DFT results

When AgCo3Ru (space group R3m) is calculated with BEEF-vdW, the density of states within about 0.2 eV of the Fermi energy is 1.237 states/eV per atom, the spin polarization near the Fermi level is -33.04 % and the largest local spin magnetic moment μ_spin is 1.757 Bohr magnetons. When CuCoAgW (space group F-43m) is calculated with PBEsol+SOC (remark: doubtful), the density of states within about 0.2 eV of the Fermi energy is 0.959 states/eV per atom and the largest local spin magnetic moment μ_spin is 0.642 Bohr magnetons. We ran N12 on Cu6MnMo (space group P-6m2) (cell parameters taken from MoMnCo6) and found that its density of states within about 0.2 eV of the Fermi energy is 0.774 states/eV per atom, its spin polarization near the Fermi level is -24.52 % and its largest local spin magnetic moment μ_spin is 3.373 Bohr magnetons. When InAuPdZr (space group F-43m) is calculated with LDA, the density of states within about 0.2 eV of the Fermi energy is 0.450 states/eV per atom and the average electron speed at the Fermi level is 5.776 10⁵ m/s. When TiMoAs2 (space group Pmc21) is calculated with PBEsol, the density of states within about 0.2 eV of the Fermi energy is 0.434 states/eV per atom. We ran MS-PBEl on Heusler Co2MnSi (+2% biaxial strain in (111), no Poisson relaxation) and found that its density of states within about 0.2 eV of the Fermi energy is 0.321 states/eV per atom, its average electron speed at the Fermi level is 4.902 10⁵ m/s, its spin polarization near the Fermi level is 99.91 % and its largest local spin magnetic moment μ_spin is 3.095 Bohr magnetons. In experiments on unstrained Co2MnSi (Heusler, Fm-3m), the ordered moment is 3.57 μB (for Mn). We ran HSE06 on LaLiIn5 (space group P4/mmm) and found that its density of states within about 0.2 eV of the Fermi energy is 0.269 states/eV per atom. We ran PBEsol on Al6RuCo (space group R3m) and found that its density of states within about 0.2 eV of the Fermi energy is 0.621 states/eV per atom, its spin polarization near the Fermi level is 3.23 % and its largest local spin magnetic moment μ_spin is 0.785 Bohr magnetons. We ran r2SCAN on InRh (space group C2/m) and found that its density of states within about 0.2 eV of the Fermi energy is 0.511 states/eV per atom and its average electron speed at the Fermi level is 5.421 10⁵ m/s. When TaWCo3 (space group Cc) is calculated with HISS, the density of states within about 0.2 eV of the Fermi energy is 0.433 states/eV per atom. When TiSnTaS6 (space group P3m1) (-1% uniaxial strain along [11-20]) is calculated with N12, the density of states within about 0.2 eV of the Fermi energy is 0.310 states/eV per atom. We ran WC on CuSrF6 (space group R-3m) (remark: doubtful: the run may have ended in a false, metastable or unconverged electronic or spin state) and found that its density of states within about 0.2 eV of the Fermi energy is 0.591 states/eV per atom and its largest local spin magnetic moment μ_spin is 0.000 Bohr magnetons. We ran OFR2 on Au6PdCr (space group C2/m) and found that its density of states within about 0.2 eV of the Fermi energy is 0.404 states/eV per atom, its spin polarization near the Fermi level is 8.50 % and its largest local spin magnetic moment μ_spin is 3.759 Bohr magnetons. When Fe4Ni5 (space group I4/mmm) is calculated with PBEsol, the density of states within about 0.2 eV of the Fermi energy is 1.060 states/eV per atom, the spin polarization near the Fermi level is -68.09 % and the largest local spin magnetic moment μ_spin is 2.643 Bohr magnetons. When body-centered cubic Ti is calculated with r2SCAN+SOC, the density of states within about 0.2 eV of the Fermi energy is 2.212 states/eV per atom and the average electron speed at the Fermi level is 2.963 10⁵ m/s. We ran LDA on PdIrFe4Si2 (space group P-4m2) (remark: doubtful: it relaxed to a cell whose proportions differ from the given one's by over 8%) and found that its density of states within about 0.2 eV of the Fermi energy is 0.729 states/eV per atom, its spin polarization near the Fermi level is -44.28 %, its largest local spin magnetic moment μ_spin is 2.563 Bohr magnetons, its MAE per atom (> 0 for easy axis) is -0.164 meV per atom, its K_u is -2.261 MJ/m³ and its orbital magnetic moment μ_L of the most magnetic species is 0.054 Bohr magnetons. We ran PBEsol on Al2Ti6C (space group Fm-3m) and found that its density of states within about 0.2 eV of the Fermi energy is 1.256 states/eV per atom, its spin polarization near the Fermi level is -29.94 % and its largest local spin magnetic moment μ_spin is 0.172 Bohr magnetons. We ran LDA on Fe5Ca (space group P6/mmm) and found that its density of states within about 0.2 eV of the Fermi energy is 1.133 states/eV per atom, its spin polarization near the Fermi level is -29.56 % and its largest local spin magnetic moment μ_spin is 2.357 Bohr magnetons. We ran LDA on PbCdAu2S3Te (space group Cm) (remark: doubtful: the cell's symmetry or starting geometry may have kept it from a lower structure) and found that its density of states within about 0.2 eV of the Fermi energy is 0.484 states/eV per atom. We ran TASK on Sn2Nb3 (space group P4/mbm) and found that its density of states within about 0.2 eV of the Fermi energy is 0.635 states/eV per atom. When B20 MnSi ([001] axis strained uniaxially by +0.5%) is calculated with EV93, the density of states within about 0.2 eV of the Fermi energy is 0.522 states/eV per atom, the spin polarization near the Fermi level is -68.09 % and the largest local spin magnetic moment μ_spin is 1.073 Bohr magnetons. In experiments on unstrained MnSi (cubic B20, P213), the ordered moment is 0.4 μB (for Mn, 0 K). When In3Te2 (space group R-3m) is calculated with WC, the density of states within about 0.2 eV of the Fermi energy is 0.356 states/eV per atom. When Au5Zn4Ge (space group P4/mmm) (at 8 GPa) is calculated with rev-vdW-DF2, the density of states within about 0.2 eV of the Fermi energy is 0.223 states/eV per atom. When InCuHf (space group P-62m) (+0.5% equibiaxial strain in (0001)) is calculated with r2SCAN, the density of states within about 0.2 eV of the Fermi energy is 0.324 states/eV per atom, the E_strained − E_unstrained is 0.626 meV per atom and the half-trace of the in-plane stress tensor (compression negative) is 0.904 GPa.